DFT results

formula & symmetry & case & method & remark & result & measured \\
\hline
MnFeP & P4/nmm & - & DFT-PBEsol & - & heat of formation -0.59 eV atom⁻¹ & - \\
KMgBO$_{3}$ & P6$_{3}$/mmc, #194 & - & DFT (LDA) & - & harmonic mean of the directional hole effective masses 1.201 m0 & - \\
SnPtSe4 & - & sheet, -2% biaxial strain in its plane & PET-MAD-S 1.6 (machine-learned potential) & without LO-TO splitting & top zone-centre optical mode 226 cm⁻¹ & - \\
LiFeP & P4/nmm, #129 & - & DFT (LDA) & - & mean density of states in a window of roughly ±0.2 eV centred on E$_{F}$ 0.510 states/eV per atom & - \\
B4 MgO & - & - & DFT-PBE & - & cell volume per atom 12.5 Å3/atom & MgO (Fm-3m): volume = 9.34 Å³/atom (300 K, diffraction) \\
ScInSi2O7 & C2 & +2% biaxial strain in the (010) plane, other dimensions held & r2SCAN+rVV10 & - & calculated energy gap 4.02 eV & - \\
W3ReO12 & P4/mmm & - & WC & doubtful: it includes the strain energy of another functional's geometry & heat of formation -2.03 eV atom⁻¹ & - \\
ordered Zr$_{0.75}$Hf$_{0.25}$O$_{2}$ & Pmm2, #25 & - & DFT-PBEsol & - & heat of formation -3.57 eV atom⁻¹ & - \\
ordered Ge$_{0.25}$Si$_{0.75}$ & R3m, #160 & - & DFT-PBEsol & without LO-TO splitting & top zone-centre optical mode 491 cm⁻¹ & Ge0.25Si0.75 (diamond-type random alloy, Fd-3m): highest zone-centre phonon = 502 cm⁻¹ (film, 300 K, Raman scattering) \\
BiSbTe3 & R-3m & +1.5% uniaxial strain along [1-100] & PBE+D3(BJ) & - & cell volume per atom 32.7 Å3/atom & - \\
AlMoC2 & R-3m & at 9 GPa & DFT (LDA) & - & mean density of states in a window of roughly ±0.2 eV centred on E$_{F}$ 0.351 states/eV per atom; mean carrier speed at the Fermi energy 5.120 10⁵ m/s & - \\
TiSiC$_{2}$ & P6$_{3}$mc, #186 & - & DFT-PBE & - & cell volume per atom 11.8 Å3/atom & - \\